DFT results

LiTe in P-1, no. 2
functional: DFT (PBEsol)
remark: without LO-TO splitting
top zone-centre optical mode: 316 1/cm

Na2SnCl4F2 in C2/m
functional: r2SCAN meta-GGA
heat of formation: -2.0 eV/atom

NbNi2Al in P63/mmc
functional: DFT (PBEsol)
remark: doubtful
ab-plane electron-phonon resistivity at 300 K: 58.33 μΩ cm
ρc (phonon-limited, 300 K): 72.16 μΩ cm
dimensionless electron–phonon coupling λel-ph: 0.385
electron MFP at 300 K: 7.092 nm
measured: NbNi2Al (Fm-3m): electron–phonon coupling constant 0.52 (by McMillan's formula, McMillan formula)

NaIBr2 in P63/mmc, no. 194
functional: DFT (PBEsol)
remark: doubtful
static εr: 8

Sn2SiC in P3m1, no. 156
functional: optPBE-vdW
remark: doubtful
electronic DOS in a window of about ±0.2 eV centered on the Fermi energy: 0.442 states/eV per atom

SrCa2Al2As4 in C2/m, no. 12
functional: HISS
theoretical direct gap Eg,dir: 1.563 eV
harmonic mean of the directional hole effective masses: 0.482 mₑ

Be3HgS3Se in R3m, no. 160
functional: SOGGA11-X
theoretical direct gap Eg,dir: 2.952 eV

Sr2Pd3 in Immm, no. 71
functional: optB86b-vdW
electronic DOS in a window of about ±0.2 eV centered on the Fermi energy: 0.362 states/eV per atom

BeZn3Te4 in P-43m, no. 215, (001) biaxial strain, ε = +1.5%
functional: DFT (PBEsol)
remark: without LO-TO splitting
top zone-centre optical mode: 421 1/cm

ordered Sr1.5Ca0.5Cu in P4/mmm, no. 123
functional: HSE06 hybrid DFT
electronic DOS in a window of about ±0.2 eV centered on the Fermi energy: 0.837 states/eV per atom
VRH shear modulus G: 10.47 GPa
polycrystalline Young's modulus (Hill): 26.63 GPa
c11: 44.56 GPa
c12: 4.19 GPa
c13: 9.92 GPa

Ni5Pd3Ag2 in C2, no. 5
functional: SevenNet-l3i5 (machine-learned potential)
polycrystalline shear wave velocity: 2.344 km s⁻¹
Debye characteristic temperature from elastic data: 328.1 K

AgZn2InS4 in I-42m, no. 121
functional: DFT (PBEsol)
min. optical phonon freq. at Γ (imag. as negative): 56.50 1/cm

NiTa2O6 in C2/m
functional: r2SCAN meta-GGA
volume: 12 Å^3/atom
measured: NiTa2O6 (P42/mnm): volume 11.33 Å³/atom (diffraction)

Sc2TiPd3 in Cmmm, no. 65
functional: HSE03
theoretical energy gap: 0.0 eV

Sr3InO in Pm-3m, no. 221
functional: DFT-LDA
heat of formation: -1.6 eV/atom

CdZn5S4Se2 in P3m1, no. 156, cell parameters taken from MgZn5S4Se2
functional: HSE06 hybrid DFT
theoretical direct gap Eg,dir: 1.934 eV

Ga4Se2TeS3 in P1
functional: DFT (PBEsol)
aggregate compressional wave velocity VP: 3.601 km s⁻¹
polycrystalline shear wave velocity: 2.114 km s⁻¹
Debye characteristic temperature from elastic data: 242.0 K

AlPS2Se2 in C2, no. 5
functional: DFT (PBEsol)
CBM effective mass: 0.61 mₑ

InAl4P3Bi2 in R3m
functional: PET-OMAD-S (machine-learned potential)
min. optical phonon freq. at Γ (imag. as negative): 18.72 1/cm
mean phonon thermal conductivity κph at a temperature of 300 K: 4.557 W/m·K
phonon thermal conductivity κph in the plane normal to c at 300 K: 6.020 W/m·K
c-axis κ_lat at 300 K: 1.631 W/m·K
orientation-averaged phonon thermal conductivity at 300 K for isotopically pure material: 4.558 W/m·K

Ta2NbN3 in Cm, no. 8
functional: HSE06 hybrid DFT
heat of formation: -1.3 eV/atom

Sr4Sb2O in I4mm, no. 107, uniaxial [001] strain of +1%
functional: DFT (PBEsol)
lattice constant a: 4.908 Å
unit-cell edge length c: 17.37 Å
density ρ: 4.842 g/cm^3
average nearest-neighbor distance ⟨dNN⟩: 2.851 Å
shortest center-to-vertex distance in the O coordination polyhedron: 2.464 Å
longest O–X distance (X = first-shell neighbor): 2.617 Å

BaPt3P in P4mm, no. 99, cell parameters taken from SrPt3P
functional: HSE06 hybrid DFT
electronic DOS in a window of about ±0.2 eV centered on the Fermi energy: 0.465 states/eV per atom

tin disulfide in P21, no. 4
functional: rVV10
heat of formation: -0.3 eV/atom
measured: SnS2 (P-3m1): formation enthalpy -167 kJ/mol, or -0.577 eV/atom (298 K)

calcium orthostannate in Pbam, no. 55
functional: r2SCAN meta-GGA
average ε∞: 3.661
zero-frequency electronic refractive index (directional average): 1.913

Mg4SnSiO8 in F-43m, no. 216
functional: rMS-RPBEl
remark: doubtful
harmonic mean of the directional hole effective masses: 3.558 mₑ

Mo3Cu in Pm-3n, no. 223
functional: PET-OMat-S (machine-learned potential)
heat of formation: 0.2 eV/atom

KIBr2 in P63/mmc, no. 194
functional: rSCAN
theoretical energy gap: 2.0 eV

B3AlP2Sb2 in P3m1, no. 156
functional: MACE-MPA-0 (machine-learned potential)
c44: 34.51 GPa
isotropic Poisson ratio (VRH): 0.316
empirically predicted hardness HV: 6.059 GPa
aggregate compressional wave velocity VP: 5.893 km s⁻¹
polycrystalline shear wave velocity: 3.056 km s⁻¹
Debye characteristic temperature from elastic data: 391.3 K

HfTiSe4 in C2/m
functional: DFT-LDA
remark: doubtful: it includes the strain energy of another functional's geometry
heat of formation: -1.2 eV/atom

Rh3P3I5Br in P31m
functional: vdW-DF2
c44: 4.60 GPa
isotropic Poisson ratio (VRH): 0.313

delafossite LaCuO2
functional: r2SCAN meta-GGA
remark: without LO-TO splitting
top zone-centre optical mode: 652 1/cm
measured: highest zone-centre phonon 652 cm⁻¹ (3-layer polytype, powder, Raman)

Mg4BiSbN6 in Cm, no. 8
functional: HSE06 hybrid DFT
theoretical direct gap Eg,dir: 2.033 eV